1. BeH2 in P3121: HSE06@PBE calculated minimum direct band gap 7.456 eV
2. Cu<sub>3</sub>Se<sub>2</sub> in Cmm2: GGA-PBE (remark: doubtful: it relaxed to a cell whose proportions differ from the given one's by over 8%) average volume per atom 18 Å^3/atom; vs lab value: Cu3Se2 (P-421m): volume = 17.56 Å³/atom (diffraction)
3. wurtzite InN in P63mc: GGA-PBEsol average volume per atom 15 Å^3/atom; vs lab value: volume = 15.39 Å³/atom (diffraction)
4. ZnHgMg<sub>2</sub>S<sub>4</sub> in Cm: GGA-PBEsol crystallographic density D<sub>x</sub> 4.111 g/cm³, average nearest-neighbor distance ⟨d<sub>NN</sub>⟩ 2.398 Å, lattice parameter a 14.69 Å, cell parameter along the b axis 3.987 Å, unit-cell edge length c 6.876 Å, conventional unit-cell parameter β 117.3 deg
5. CoCu3 in R-3m: GGA-PBEsol lattice parameter a 2.489 Å, unit-cell edge length c 24.78 Å, crystallographic density D<sub>x</sub> 9.353 g/cm³, average nearest-neighbor distance ⟨d<sub>NN</sub>⟩ 2.489 Å, minimum first-shell distance around Cu 2.489 Å, distance from copper to the furthest atom in its first coordination sphere 2.527 Å
6. In3GaTeSe3 in P3m1: DFT-LDA (remark: doubtful: it includes the strain energy of another functional's geometry) formation energy from the elements -0.4 eV/atom
7. SnSi2Ge3 in Imm2, -3% uniaxial strain along [010]: SevenNet-l3i5 (machine-learned potential) wavenumber of the lowest-lying optical phonon at the Brillouin zone centre (negative if imaginary) 74.15 cm^-1
8. BiSbSe<sub>3</sub> in Pnma, -1% axial strain in the [010] direction: PBE+D3(BJ) energy difference ΔE with respect to the unstrained lattice 0.545 meV per atom, applied uniaxial stress (σ > 0 for tension) -0.639 GPa